crystal, symmetry, system, functional, result, observed
Sc2Ag2Cu2InSn, P-4m2, -, HSE06, density of states within about 0.2 eV of the Fermi level 0.196 states/eV per atom, -
Pb2CoTeO6, R-3, +3.6% uniaxial strain along [0001], LDA, largest spin moment on one atom 2.486 μB, "unstrained Pb2CoTeO6 (monoclinic ordered double perovskite, P21/c): ordered moment = 2.43 μB (for Co, 5 K, neutron powder diffraction)"